{"compound": "NiSi (nickel silicide)", "system": "thin film exposing the (010) face, about 8 Å thick", "method": "PBE", "work function [eV]": 4.97}
{"compound": "dhcp Co", "space_group": "P63/mmc", "system": "(0001) surface, 4.0 Å film", "method": "PBEsol", "work function [eV]": 5.15, "observed": "Co (hcp, P63/mmc): work function 5.1 eV ((0001) face, 300 K, photoemission)"}
{"compound": "TiS2 (titanium sulfide)", "space_group": "P-3m1, #164", "system": "2D form, 2 layers", "method": "PBE+D3(BJ)", "work function [eV]": 5.81}
{"compound": "orthorhombic IrSi (001)", "system": "12.5 Å film", "method": "PBE", "work function [eV]": 4.67, "observed": "IrSi (Pnma): work function 5.08 eV (photoemission in UHV)"}
{"compound": "NiAs-type CrSb (10-10)", "system": "10.4 Å film", "method": "LDA", "work function [eV]": 4.95}
{"compound": "Co2NiSi6 (cobalt nickel silicide)", "space_group": "I4/mmm, #139", "system": "(100)-oriented surface, 3.8 Å film", "method": "PBEsol", "work function [eV]": 4.81}
{"compound": "VP (vanadium phosphide)", "system": "thin film exposing the (10-10) face, about 8 Å thick", "method": "LDA", "work function [eV]": 5.02}
{"compound": "CrB-type ZrSi (010)", "system": "5.0 Å film", "method": "PBEsol", "work function [eV]": 3.36}